{"formula": "RhMg (B₂) for Mg richness = 1", "xc": "Our DFT code (PBE, five facets)", "averaged work function [eV]": 3.05, "averaged surface stress [N/m]": -0.0738}
{"formula": "tetragonal ZnAl₂Se₄", "sg": "No. 82", "lab value": "band gap = 3.52 eV (13 K, optical energy gap)", "xc": "hybrid DFT (HSE06)", "calculated direct gap Eg^dir [eV]": 3.30}
{"formula": "GaP containing 1×10¹⁷ Zn atoms/cm³ and strained by +0.32%", "xc": "VASP (r²SCAN)", "binding energy Eb [meV]": 56.3, "rms radius r_rms [nm]": 2.10, "temperature at which carriers freeze out [K]": 185}
{"formula": "KTaN2", "sg": "P4/nmm", "case": "(001) surface", "xc": "r²SCAN+rVV10", "surface energy γ [J m-2]": 0.33}
{"formula": "orthorhombic Y₄Co₂Ni₂Sn", "sg": "No. 71", "xc": "DFT (r2SCAN)", "theoretical density [g/cm3]": 6.34, "decomposition energy (negative if stable) [meV/atom]": 99, "E_coh [eV per atom]": 4.63, "total DOS at the Fermi energy [per eV per atom]": 0.44}
{"formula": "orthorhombic YScAl₂O₆", "sg": "No. 31", "xc": "DFT (r2SCAN)", "calculated bandgap [eV]": 5.32}
{"formula": "WAs2", "sg": "C2/m", "xc": "r²SCAN+rVV10", "theoretical density [g/cm3]": 10.96, "E_coh [eV per atom]": 4.93, "total DOS at the Fermi energy [per eV per atom]": 0.337}
{"formula": "CsNdNb2O7", "sg": "Pmc21", "xc": "DFT (r2SCAN)", "formation energy per atom [eV per atom]": -3.08}